| Compound | Symmetry | System | Method | Calculated energy gap [eV] | experiment |
|---|---|---|---|---|---|
| NiRu2Cu2Al5 intermetallic | Cm, monoclinic | - | HSE06 | 0.0 | - |
| Ti5Ru3 intermetallic | P4/mmm, tetragonal | (110) facet, 10.8 Å thick | SOGGA | 0.0 | - |
| Li2CaI4 (lithium calcium iodide) | C2/m, monoclinic | (110) facet, 4.3 Å thick | HSE12s | 4.7 | - |
| MoPt2Si3 (molybdenum platinum silicide) | Pmc21, orthorhombic | - | HSE06 | 0.0 | - |
| Ca4AuSnN2 | Amm2 | (110) surface, 7.1 Å film | r2SCAN | 0.0 | - |
| MgHfBi intermetallic | P4/nmm, tetragonal | (100) facet, 10.8 Å thick | HSE06 | 0.0 | - |
| AgCu4 intermetallic | P4/nmm, tetragonal | (100) facet, 10.8 Å thick | HSE12s | 0.0 | - |
| SnIn2TeO8(010) | Cmmm, orthorhombic | 10.5 Å thick | HSE06 | 2.7 | - |
| TiAl2 intermetallic | Pmmn, orthorhombic | (010) facet, 3.7 Å thick | SG4 | 0.0 | - |
| VHfS2Se2 | Pm, monoclinic | - | vdW-DF2 | 0.0 | - |
| TaCrAlC | P-6m2 | - | PBEsol | 0.0 | - |
| Ti4SnTe8 (titanium tin telluride) | F-43m, cubic | - | PBEsol | 0.0 | - |
| V3Mo intermetallic | Cmcm, orthorhombic | (110) facet, 9.8 Å thick | HSE06 | 0.0 | - |
| HfIrGe | Pnma | (100) surface, 9.7 Å film | HSEsol | 0.0 | bulk HfIrGe (Pnma): band gap 0 eV (a metal, no gap) |
| HfTiN | P3m1 | (11-20) surface, 6.2 Å film | r2SCAN+SOC | 0.0 | - |
| K2SCl4Br2(101) | I4/m, tetragonal | 5.7 Å thick | PBEsol+D3(BJ) | 2.3 | - |